KLiTlBi in R3m, #160 by r²SCAN+rVV10 → energy above hull (E_hull) 27 meV/atom, atomization energy per atom 2.26 eV atom⁻¹, density 5.84 g/cm³, E_form (SOC) -0.398 eV atom⁻¹
Y2Rh3Sb in P63/mmc, #194 by r²SCAN → 400–700 nm absorption cross section per volume of a sphere in water in the small-particle limit 14 μm²/μm³, 700–1350 nm absorption cross section per volume of a sphere in water in the small-particle limit 4.5 μm²/μm³
Mn3Co4Sb in I4/mmm by r²SCAN → principal component of the electric field gradient at the cobalt site -1.18 ×10²¹ V/m², cobalt electric field gradient (EFG) asymmetry parameter 0.59, Co quadrupolar coupling constant CQ (absolute value) 12.0 MHz, highest NQR transition frequency for Co 2.48 MHz, principal component of the electric field gradient at the antimony site 1.25 ×10²¹ V/m², antimony electric field gradient (EFG) asymmetry parameter 0.00
ScPt3Zn2 in P-3m1 by r²SCAN → reflectance at 450 nm 40 %, reflectance at 550 nm 54 %, reflectance at 633 nm 65 %, reflectance at 650 nm 67 %
Ti3RhZn2 in P4mm, #99 by r²SCAN → principal component of the electric field gradient at the rhodium site -9.36 ×10²¹ V/m², rhodium electric field gradient (EFG) asymmetry parameter 0.00
C17H12FNO3 in P21, #4 by r²SCAN+rVV10 → energy above hull (E_hull) 254 meV/atom, atomization energy per atom 5.32 eV atom⁻¹, density 1.55 g/cm³
K2PdSb2 in Cmcm by r²SCAN+rVV10 → electron occupation of the 5p subshell per antimony atom 3.8, occupied Sb 5p band center relative to the valence band maximum -1.90 eV
C4H4N6O7 in P-1, #2 by r²SCAN+rVV10 → mean atoms-in-molecules (AIM) basin volume for C 6.8 Å^3, mean atoms-in-molecules (AIM) basin volume for H 5.8 Å^3, mean atoms-in-molecules (AIM) basin volume for O 15.6 Å^3, mean atoms-in-molecules (AIM) basin volume for N 10.0 Å^3
BaNi2As4 in I4/mmm, #139 by r²SCAN → real relative permittivity (n² − k²) at 633 nm -3.2, imaginary relative permittivity (2nk) at 633 nm 16
Lu2ReB6 in Pbam, #55 by r²SCAN → mean net atomic charge of Lu from Bader analysis 1.69 e, mean net atomic charge of Re from Bader analysis 0.22 e, mean net atomic charge of B from Bader analysis -0.60 e
RbFe2Se3 in Cmcm, #63 by r²SCAN → magnetic transition temperature (MFA) 1770 K, Weiss temperature -1260 K, spin-wave bandwidth 276 meV, spin-wave velocity along the fastest direction 86 km s⁻¹
Te2S3Cl in P-1 by r²SCAN+rVV10 → average volume per atom 27 Å3/atom
TiIrPtGa in I-4m2, #119 by r²SCAN → average volume per atom 15 Å3/atom
RbPd(SO4)2 in P-1, #2 by r²SCAN → width of the fully spin-polarized energy window below the VBM 0.07 eV, spin splitting between the conduction band edges 2.18 eV
C6H14ClEuN10O7 in P-1, #2 by r²SCAN+rVV10 → average volume per atom 10 Å3/atom; vs observed: volume 10.43 Å³/atom (291 K, diffraction)
Pd2PtZn in P4/mmm, #123 by r²SCAN → DOS(EF) (with SOC) 0.48 per eV per atom
CsMoO2(NO3)3 in C2 by r²SCAN shifted to the HSE06 gap → refractive index at 589 nm for light polarized at 51° to a 1.72, refractive index for 589 nm light polarised parallel to the b-axis 1.73, 589 nm refractive index for polarization 27° off the c-axis 1.76
C49 ZrSi2 by r²SCAN → ε2^inter(0.5 eV) 27, ε2^inter(0.75 eV) 29, ε2^inter(1 eV) 27, ε2^inter(1.25 eV) 24, ε2^inter(1.5 eV) 22, ε2^inter(2 eV) 24
HfTaC in P3m1, #156 by r²SCAN → minimum tantalum–carbon bond distance d_min 2.20 angstrom, minimum hafnium–carbon bond distance d_min 2.28 angstrom
Ag3GaBr2F6 in C2/m by r²SCAN → minimum gallium–fluorine bond distance d_min 1.86 angstrom, minimum silver–fluorine bond distance d_min 2.42 angstrom, minimum silver–bromine bond distance d_min 2.53 angstrom
Y3MgAl2 in P4/mmm, #123 by r²SCAN → CIE 1976 lightness 82, a* -1, CIELAB yellow-blue coordinate b* 3, C* (CIELAB color) 3
Na2Mn2Cl3F3 in R32, #155 by r²SCAN+U → calculated Eg^dir 4.41 eV
Sc2Mg2Cu in I4/mmm by r²SCAN → minimum scandium–copper bond distance d_min 2.79 angstrom, Mg–Mg nearest-neighbor distance 3.08 angstrom
Ti2NbP2 in P4/mbm, #127 by r²SCAN → mean atoms-in-molecules (AIM) basin volume for Ti 10.1 Å^3, mean atoms-in-molecules (AIM) basin volume for Nb 16.9 Å^3, mean atoms-in-molecules (AIM) basin volume for P 18.3 Å^3